DFT results

According to r2SCAN, the (100) face of perovskite calcium stannate (film thickness 8.5 Å) has an E_vac − E_VBM of 6.50 eV. When CaSnO3 (Pnma) is measured, the ionisation energy is 8.207 eV (film, 17 nm, in situ UPS).

According to LDA, Sc3Zr2N4 [R-3m] (remark: doubtful: it includes the strain energy of another functional's geometry) has a formation enthalpy of -2.12 eV per atom.

According to LDA, SnSi2As4 [P-42m] has a theoretical energy separation between the highest filled and lowest empty states of 0.000 eV.

According to AM05, the (11-20) surface of Co2AuCu3Sn6 [P312] (10.6 Å film) has a density of states N(E) averaged over approximately EF ± 0.2 eV of 0.695 states/eV per atom.

According to MVS, V_N× in Zr8C4N3O [R-3m] (simulation box of 32 atoms) has a density of states N(E) averaged over approximately EF ± 0.4 eV of 0.259 states/eV per atom.

According to rev-vdW-DF2, W3SeS4Te [Cm] has an electron effective mass of 0.55 m_e.

At the r2SCAN level, the (101) face of Nb5AlSn2 [I4/mcm] (film thickness 9.2 Å) shows an average distance from each atom to its closest neighbor of 2.727 angstrom, a distance between the top and bottom atomic planes of the slab of 7.743 angstrom and a minimum atomic pair distance r_min of 2.599 angstrom.

According to PBEsol, ordered Sc0.375Ga0.625N [I-4m2] has an electron effective mass of 0.26 m_e.

At the HSE06 level, the (010) face of Hf2PtGe2 [C2/m] (film thickness 6.1 Å) shows a density of states N(E) averaged over approximately EF ± 0.2 eV of 0.482 states/eV per atom.

At the PBEsol level, V_Ni× (site 2 of 4) in Ni9CuSi2 [P4/mmm] (simulation box of 48 atoms) shows a density of states N(E) averaged over approximately EF ± 0.4 eV of 1.093 states/eV per atom, a degree of spin polarisation around EF of -19.29 %, a total magnetic moment per cell of 6.969 Bohr magnetons and a largest on-site spin moment of 0.359 Bohr magnetons.

At the PET-OMat-S (machine-learned potential) level, the (001) face of PtNi2 [I41/amd] (film thickness 11.0 Å) shows a surface energy per unit area of 1.99 J/m^2.

According to PET-MAD-S 1.6 (machine-learned potential), RbK2I3 [P-3m1] (remark: without LO-TO splitting) has a maximum zone-center phonon frequency (no LO-TO splitting) of 127 cm^-1.

According to SOGGA, ordered Na0.5Li0.5NbSe2 [P-3m1] has a harmonic average of the effective mass of holes over crystal directions of 0.699 m_e.

At the r2SCAN level, V_O× in BaOsTeO6 [P312] (simulation box of 27 atoms) shows a total magnetic moment per cell of 4 Bohr magnetons and a largest on-site spin moment of 1.823 Bohr magnetons.

According to HSE06, the (11-20) face of LiTaO2 [P63/mmc] (film thickness 7.2 Å) has an E_vac − E_VBM of 3.22 eV.

According to PET-OMAD-S (machine-learned potential), MgAg2SiTe4 [I-42m] (remark: without LO-TO splitting) has a maximum zone-center phonon frequency (no LO-TO splitting) of 347 cm^-1.

At the r2SCAN level, a neutral Sb vacancy in CuSnSb2 [I-42d] (32-atom cell, from the pure elements) shows a defect formation enthalpy ΔHf of 2.33 eV.

According to PBEsol, the (010) surface of Mg2HgS3 [Fdd2] (6.1 Å film) has a surface energy per unit area of 0.47 J/m^2.

At the optB88-vdW level, Pt_Pd× in VCoPtPd [I-4m2] (32-atom host supercell, chemical potentials taken from the elemental phases) (remark: doubtful: it includes the strain energy of another functional's geometry) shows a defect formation enthalpy ΔHf of -0.40 eV.

According to PBEsol, Sr_Ca (site 3 of 3) in Ca3Gd4O9 [R3] (site fraction 1/6) has a total magnetic moment per cell of 56 Bohr magnetons and a largest on-site spin moment of 6.838 Bohr magnetons.

According to r2SCAN+D3(BJ)-ATM, V_Rb× in FrRb2TaTe4 [I-42m] (32-atom host supercell, chemical potentials taken from the elemental phases) has a defect formation enthalpy ΔHf of 3.24 eV.

At the HSE06 level, ordered Sc4Sn1.5Ge0.5N [Amm2] shows a theoretical VBM–CBM gap of 0.00 eV.

At the rev-vdW-DF2 level, V_Nb× in Nb4Pd5 [I4/mmm] (simulation box of 27 atoms) shows a density of states N(E) averaged over approximately EF ± 0.4 eV of 0.868 states/eV per atom.

According to r2SCAN+D3(BJ), Sn_In (site 1 of 4) in In4Al3P6As [R3m] (site fraction 1/12) (remark: doubtful: it includes the strain energy of another functional's geometry) has a substitutional energy of 1.59 eV.